Simulation summary

formula & symmetry & case & theory & remark & result & experiment \\
\hline
Ni$_{5}$Pd (11-20) surface & P-3m1 & film thickness 7.6 Å & r2SCAN+rVV10 & - & density of states within about 0.2 eV of the Fermi level 1.035 states/eV per atom; spin polarisation near the Fermi level -69.92 %; largest spin moment on one atom 0.972 μB & - \\
Pb$_{2}$SrTe$_{3}$ (11-20) surface & P-3m1 & film thickness 6.9 Å & GW (G0W0 from r2SCAN) & - & computed band gap 1.32 eV & - \\
Co$_{5}$Fe$_{3}$ & P3m1 & - & r²SCAN & - & density of states within about 0.4 eV of the Fermi level 0.856 states/eV per atom; spin polarisation near the Fermi level -69.98 %; largest spin moment on one atom 2.840 μB & - \\
anti-NiAs-type niobium mononitride & - & Nb-site Zn, 1 out of 18 & GGA-PBEsol & - & substitution energy 3.41 eV & - \\
trigonal CeH2P2O6 & P-3m1 & 2D sheet, 2L & rVV10 & - & electron affinity 5.40 eV & - \\
AgCl & P42/mnm & - & HSE & - & computed band gap 2.53 eV & AgCl (Fm-3m): band gap = 3.33 eV (approximate) \\
NiPd$_{2}$Sn$_{4}$ & R-3m & - & TM & - & density of states within about 0.2 eV of the Fermi level 0.371 states/eV per atom & - \\
CuCoNiS4 & Imma & - & OFR2 & - & density of states within about 0.4 eV of the Fermi level 0.412 states/eV per atom & - \\
magnesium sulphide (MgS) & P6$_{3}$mc & (10-10) facet, film thickness 10.4 Å & GGA-PBEsol & - & ionization potential 4.37 eV & - \\
bismuth selenide bromide (BiSeBr) & P3m1 & 2D sheet, 2-layer slab & HSE06+D3 & - & computed smallest direct gap 2.085 eV; hole mass (harmonic mean over directions) 1.121 m_e & BiSeBr (Pnma): smallest direct gap = 1.54 eV (film, room-temperature photoluminescence peak) \\
PS$_{3}$Zn & R-3 & 2D sheet, 2-layer slab & HSE06+D3 & - & computed smallest direct gap 3.747 eV & - \\
LaIrCoO6 & P312 & - & r2SCAN+rVV10 & doubtful: it includes the strain energy of another functional's geometry & formation energy -1.81 eV/atom & - \\